Calculated properties

monoclinic F6 Gd1 K3 in #14 by PBE (remark: the highest of several in any direction) => LO phonon at Γ 414 cm⁻¹
rhombohedral sodium lutetium sulfide in #166 by B3LYP => volume 22.6 Å³/atom; vs lab value: volume 21.69 Å³/atom (300 K, diffraction)